Calculated properties

* wurtzite ZnS (P63mc), (10-10) surface, 6.7 Å film: WC calculated energy gap 2.3 eV [observed: bulk ZnS (2H, P63mc): band gap = 3.91 eV (2 K, gap at Gamma)]
* RuFe₃ (Pm3̄m): DFT (r2SCAN) (remark: doubtful) calculated energy gap 0.0 eV
* NbHfSe₄ (P2/m), 2D slab, 2-layer-thick film: LDA (VWN) calculated energy gap 0.0 eV
* CrMo₂ (I4/mmm): rVV10 calculated energy gap 0.0 eV
* Al2CO (Ima2), (100) surface, 7.9 Å film: DFT (PBE) calculated energy gap 0.3 eV
* HfO₂ (hafnium oxide) (Pca2₁), (100) facet, slab thickness = 5.2 Å: DFT (PBE) calculated energy gap 4.1 eV [observed: bulk HfO2 (phase not stated): band gap = 5.8 eV (approximate)]
* GaAl₂In₃S₆, 2D slab: DFT (PBE) calculated energy gap 2.2 eV
* LuRbOS (R3m): HSE06@PBE calculated energy gap 3.1 eV
* bcc silver: WC calculated energy gap 0.0 eV [observed: Ag (phase not stated): band gap = 0 eV (a metal, no gap)]
* Sn₃S₂Se₄ (C2/m): DFT (PBE) calculated energy gap 0.6 eV
* w-BN (P63mc), (10-10) surface, 4.4 Å film: optB88-vdW calculated energy gap 4.5 eV [observed: bulk BN (hexagonal, P63/mmc): band gap = 5.97 eV (bulk)]
* Bi₂PbSe₄ (R3̄m), 2D slab, 2-layer-thick film: hybrid DFT (HSE06) calculated energy gap 0.9 eV [observed: bulk Bi2PbSe4 (R-3m): band gap = 0.32 eV]
* Sc3Ga2N5 (Immm): DFT (PBE) calculated energy gap 1.1 eV
* SnMoO5 (P21/m): HSE06@PBE calculated energy gap 4.1 eV
* zinc-blende SiGe (F-43m): optB88-vdW calculated energy gap 0.7 eV [observed: Si0.5Ge0.5 (alloy, amorphous): optical gap = 1.43 eV (film, hydrogenated a-Si,Ge:H, about 50 at.% Ge, magnetron sputtered, Tauc plot)]
* SnSb₂Te₄ (R3̄m), 2D slab, 2-layer-thick film: HSEsol calculated energy gap 0.6 eV
* ordered TiSi₀.₅Ge₁.₅ (C2), (100) facet, slab thickness = 8.7 Å: PW91 calculated energy gap 0.0 eV
* Bi₂Se₃ (bismuth selenide) (Pnma), (100) facet, slab thickness = 5.8 Å: hybrid DFT (HSE06) calculated energy gap 1.5 eV [observed: bulk Bi2Se3 (tetradymite type, R-3m): band gap = 0.28 eV]
* Cd₃SSeTe (P3m1), (112̄0) facet, slab thickness = 8.8 Å: PBE+D3(BJ) calculated energy gap 1.4 eV
* V₂CSi (R3̄m), (112̄0) facet, slab thickness = 4.3 Å: DFT (r2SCAN) calculated energy gap 0.0 eV
* GaSb (gallium antimonide), (110) thin film, around 11 angstroms thick, outermost antimony swapped out for bismuth: SCAN calculated energy gap 0.3 eV
* hcp iron (P6₃/mmc), (0001) facet, slab thickness = 21.1 Å: DFT (PBE) (remark: doubtful) calculated energy gap 0.0 eV [observed: bulk Fe (Im-3m): band gap = 0 eV (a metal, no gap)]
* PtAuSn3Ge5 (P1): DFT (PBE) calculated energy gap 0.0 eV
* ordered HgSe₀.₅Te₀.₅ (R3m), (112̄0) facet, slab thickness = 9.1 Å: r2SCAN+rVV10 calculated energy gap 0.9 eV
* ordered In₀.₇₅Ga₀.₂₅P₀.₂₅Sb₀.₇₅ (Pmm2): PBE0 (remark: doubtful: the step to a band edge, which was taken from another method's bands, may not hold here) calculated energy gap 0.0 eV
* beta-TaNO (P21/c), (001) surface, 10.1 Å film: HSE06@PBE calculated energy gap 3.1 eV [observed: bulk TaNO (P21/c): band gap = 2.4 eV]
* InSb (indium antimonide), (100) thin film, approximately 14 Å thick: DFT (PBEsol) calculated energy gap 0.0 eV
* Mg₃F₂Br₄ (I4/mmm): DFT (PBEsol) calculated energy gap 3.3 eV
* CuZrSi₂ (P4/nmm), (100) facet, slab thickness = 7.3 Å: DFT (PBEsol) calculated energy gap 0.0 eV
* ordered MgTe₀.₂₅Se₀.₇₅ (R3m), (112̄0) facet, slab thickness = 6.5 Å: hybrid DFT (HSE06) calculated energy gap 3.1 eV
* ordered ZnS₀.₅Se₀.₅ (R3m): HSE06@PBE calculated energy gap 2.6 eV
* W2MoS3Se3 (Cm), sheet, 2 layers: DFT-LDA calculated energy gap 1.2 eV